DFT results

| Formula | Symmetry | System | Functional | Remark | Result | lab value |
|---|---|---|---|---|---|---|
| ZrTi3O8 | Cmmm | neutral Zr-on-Ti antisite (site 1 of 2), 48-atom cell | DFT (PBE) | - | calculated widest band gap in the vicinity of the Fermi level 2.071 eV; calculated energy of the lowest unoccupied state relative to the highest occupied state 2.071 eV | - |
| W2CrN3 | P1 | - | DFT (PBEsol) | - | density of states within about 0.4 eV of the Fermi energy 0.518 states/eV per atom; spin polarisation near the Fermi level 28.44 %; largest atomic spin magnetic moment 1.951 μB | - |
| CdSiAs₂ | - | (112̄0)-cut slab, ~8 Å thick, indexed on the ordered crystal's axes, outermost As replaced by Bi | DFT (PBE) | - | average nearest-neighbor distance 2.460 Å; distance between the outermost atomic planes 8.313 Å; distance from a substituted site to the nearest host atom in the film 2.586 Å | - |
| V2AlC MAX phase | P63/mmc | Hg substituting for Al, 1 in 8 | r2SCAN meta-GGA | doubtful | energy of substitution 1.4 eV | - |
| TiGeO4 | Pnc2 | - | DFT (PBEsol) | - | frequency of the highest optical mode at Γ in the computed cell 794.6 1/cm; energy of mixing ΔE_mix (reference states: GeO₂ and TiO₂, both in space group Pbcn) 8.986 meV atom⁻¹ | - |
| GaInS₂ | R3m | two-dimensional crystal, 1-layer-thick film | PET-MAD-S 1.6+D3(BJ) (machine-learned potential) | - | cleavage energy Ecl 0.3 J/m² | - |
| Al₃Rh₂Ir | C2/m | - | DFT (PBEsol) | - | shortest interatomic contact 2.565 Å | - |
| bcc Fe | Im-3m | (110) surface, 16.0 Å film | DFT (PBEsol) | - | net magnetization 2.3 μ_B/atom | - |
| SnGeSiN4 | P21/m | Ce substituting for Sn, 1 in 4 | r2SCAN meta-GGA | - | energy of substitution -2.6 eV | - |
| Pb4S2SeTe | R3m | neutral Pb vacancy (next to 6 S), 32-atom cell, from the pure elements | optB88-vdW | doubtful: it includes the strain energy of another functional's geometry | energy of formation 2.8 eV | - |
| In₂Ca₄N | I4₁/amd | neutral In vacancy (V_In), 28 atoms/cell | DFT-LDA | - | density of states within about 0.4 eV of the Fermi energy 0.388 states/eV per atom | - |
| LiPd | P-6m2 | (11-20) surface, 9.6 Å film | DFT (PBE) | doubtful: it includes the strain energy of another functional's geometry | surface energy γ 1.1 J/m² | - |
| lonsdaleite Si | - | (101̄0)-oriented surface, H-terminated 6.7 Å slab | DFT (PBE) | - | calculated Eg (direct) 1.076 eV | bulk Si (Fd-3m): smallest direct gap 3.5 eV (single crystal, approximate) |
| C14 ZrAl2 | P63/mmc | (10-10) surface, 4.6 Å film | DFT (PBEsol) | - | density of states within about 0.2 eV of the Fermi energy 0.888 states/eV per atom | - |
| WSiC₂ | P6₃mc | Bi-for-Si substitution (Bi_Si), 25% Bi doping | rSCAN | - | density of states within about 0.4 eV of the Fermi energy 0.313 states/eV per atom | - |
| Al₃PAs₂ | P3m1 | (112̄0)-oriented surface, thickness t = 8.0 Å | HSE06 hybrid DFT | - | ionization potential 6.0 eV | - |
| AlGaAs₂ | Pmn2₁ | - | DFT (PBE) | - | volume 24 Å3/atom | - |
| MnO | - | (001) film, about 11 Å thick | PW91 | not the ground state | workfunction 2.8 eV | - |
| thortveitite-type Sc₂Si₂O₇ | - | Sn-for-Sc substitution (Sn_Sc), 1-in-10 replacement | DFT (PBE) | - | total magnetization of the cell 1 μB; largest atomic spin magnetic moment 0.174 μB | - |
| Al₂GaAsSb₂ | P3m1 | (112̄0)-oriented surface, thickness t = 8.6 Å | DFT (PBE) | - | conduction band minimum below the vacuum level 4.0 eV | - |
| ZrAl | P6̄m2 | W-for-Zr substitution (W_Zr), 1-in-18 replacement | optB88-vdW | - | density of states within about 0.4 eV of the Fermi energy 0.965 states/eV per atom | - |
| AlIn₄As₅ | R3m | (112̄0)-oriented surface, thickness t = 6.4 Å | DFT (PBEsol) | - | average nearest-neighbor distance 2.575 Å; film thickness t from the outermost nuclear positions 4.853 Å; shortest interatomic contact 2.430 Å | - |
| AlGa₅As₆ | P1 | neutral Al on the Ga site (Al_Ga) (site 3 of 5), 24 atoms/cell | HSE06@PBE | - | calculated widest band gap in the vicinity of the Fermi level 1.476 eV; calculated energy of the lowest unoccupied state relative to the highest occupied state 1.476 eV | - |
| SrPd5 | P6/mmm | - | r2SCAN meta-GGA | - | density of states within about 0.4 eV of the Fermi energy 0.804 states/eV per atom | - |
| SnGe | P6₃mc | As-for-Ge substitution (As_Ge), 1-in-18 replacement | DFT-LDA | doubtful | density of states within about 0.4 eV of the Fermi energy 0.138 states/eV per atom | - |
| AlGaNAs | P3m1 | (112̄0)-oriented surface, thickness t = 5.4 Å | DFT (PBE) | - | conduction band minimum below the vacuum level 4.6 eV | - |
| Sb2Se2Te | R-3m | sheet, 2 layers | HSE06 hybrid DFT | - | conduction band minimum below the vacuum level 4.6 eV | - |
| Hg2SSe | P3m1 | (11-20) surface, 8.5 Å film | DFT-LDA | - | calculated Eg (direct) 0.812 eV | - |
| SbVC2 | R3m | sheet, 3 layers | PBE+D3(BJ) | - | cleavage energy Ecl 0.5 J/m² | - |
| tetragonal SrTiO3 | I4/mcm | - | HSE06 hybrid DFT | - | calculated energy band gap 3.3 eV | band gap 3.26 eV (perovskite, single crystal, 3 K, optical absorption) |
| Al₅Zn₃ | P2/m | Mg-for-Zn substitution (Mg_Zn) (next to 9 Al and 3 Zn), 16.7% Mg doping | WC | - | density of states within about 0.4 eV of the Fermi energy 0.347 states/eV per atom | - |
| Al₂GaIn₂As₅ | Cm | (010)-oriented surface, thickness t = 8.3 Å | DFT (PBEsol) | - | ionization potential 5.1 eV | - |